Task: estimate the LDA result for SbSAt in P2_1/m, monoclinic.
Answer: computed E_g 0.87 eV

Q: What does PBEsol give for GaAlS3 in R3c?
A: The C13 is 56.44 GPa, the C33 is 171.0 GPa, the C44 is 36.50 GPa, the isotropic Poisson ratio (VRH) is 0.304, the longitudinal wave velocity of the polycrystalline aggregate is 6.581 km/s and the S-wave velocity of the polycrystalline material is 3.491 km/s.

Q: What does MACE-MPA-0 (machine-learned potential) give for Cr4Zn in I4/m, tetragonal?
A: The C44 is 77.91 GPa, the isotropic Poisson ratio (VRH) is 0.250, the longitudinal wave velocity of the polycrystalline aggregate is 5.766 km/s, the S-wave velocity of the polycrystalline material is 3.330 km/s and the elastic Debye temperature θ_D is 476.8 K.

Task: estimate the r2SCAN result for Ta4Au in I4/m, tetragonal (+1% (110) biaxial strain).
Answer: computed E_g 0.00 eV

Task: estimate the HSE06 result for AuInAg2 in P4/mmm, tetragonal (remark: doubtful).
Answer: mean Fermi speed 11.60 10⁵ m/s

Q: What does SevenNet-0 (machine-learned potential) give for NbS (niobium(II) sulfide) in P-6m2, hexagonal?
A: The volume is 15.8 Å³/atom.
As measured, NbS (P-6m2) has a volume of 15.55 Å³/atom (diffraction).

Task: estimate the PBEsol result for Mg2RhAl3 in P6_3/mmc, hexagonal.
Answer: bulk modulus 96 GPa

Q: What does N12 give for Ti6InPb in Pm-3, cubic (remark: without LO-TO splitting)?
A: The highest Γ-point phonon frequency is 279 cm^-1.

Q: What does SevenNet-0 (machine-learned potential) give for Ca2ScTaO6 in P4/mmm, tetragonal?
A: The formation energy per atom is -3.10 eV per atom.

Task: estimate the PBEsol result for NbRh2Cu in P4/mmm, tetragonal.
Answer: lowest optical-branch frequency at the BZ center (negative for an imaginary mode) 139.3 cm^-1

Task: estimate the r2SCAN result for LaLuV2O8 in I-4m2, tetragonal (remark: without LO-TO splitting).
Answer: highest Γ-point phonon frequency 915 cm^-1

Q: What does HSE06 give for ZrNb4 in R-3m, rhombohedral?
A: The formation energy per atom is 0.08 eV per atom.

Task: estimate the SCAN+rVV10 result for BaAgBiSeS2 in Pm, monoclinic (remark: doubtful: it includes the strain energy of another functional's geometry).
Answer: energy relative to the composition-weighted average of BaAgBiSe3 and BaAgBiS3 in their P21/m forms 12.32 meV per atom

Q: What does SG4 give for Ti3As4 in I-43d, cubic?
A: The volume is 16.3 Å³/atom.

Q: What does PBEsol give for Zr2Ti2CoIrSi4 in C222, orthorhombic?
A: The computed E_g is 0.00 eV.

Task: estimate the HSE06 result for TlInZnSiTe4 in I222, orthorhombic.
Answer: longest Zn bond length in the first coordination shell 2.692 angstrom

Task: estimate the HSE06 result for LiC in Immm.
Answer: volume 11.6 Å³/atom
Experimentally, LiC (Immm) has a volume of 11.99 Å³/atom (diffraction).

Task: estimate the r2SCAN result for CuNiGe3O8 in Cm, monoclinic (-1.5% (100) biaxial strain).
Answer: largest atomic spin magnetic moment 1.675 μB and ⟨σ_∥⟩ (tension positive) -6.895 GPa

Q: What does PBEsol give for Cu3Au-type TiIr3 (+1% (001) biaxial strain) (remark: without LO-TO splitting)?
A: The highest Γ-point phonon frequency is 215 cm^-1.

Task: estimate the SevenNet-0 (machine-learned potential) result for Ta2NbRu3Ni3Cu3 in P-1, triclinic (remark: doubtful: it relaxed to a cell whose proportions differ from the given one's by over 8%).
Answer: formation energy per atom -0.08 eV per atom

Q: What does PBEsol give for GaVO4 (gallium orthovanadate) in I-4, tetragonal?
A: The C33 is 36.14 GPa, the C44 is 3.62 GPa, the longitudinal wave velocity of the polycrystalline aggregate is 2.829 km/s, the S-wave velocity of the polycrystalline material is 1.838 km/s and the elastic Debye temperature θ_D is 219.7 K.

Task: estimate the OFR2 result for AuSn2 in Fm-3m.
Answer: formation energy per atom -0.07 eV per atom
Experiment gives AuSn2 (ε, Pbca) a formation enthalpy of -42.43 kJ/mol, or -0.1466 eV/atom (273 K).

Task: estimate the MACE-MPA-0 (machine-learned potential) result for LaYTl2S4 in P2/m, monoclinic (+2.4% (001) biaxial strain).
Answer: volume 29.1 Å³/atom

Task: estimate the HSE03 result for LaTa2Ru3 in P4/mmm.
Answer: DOS within ~0.4 eV of E_F 0.482 states/eV per atom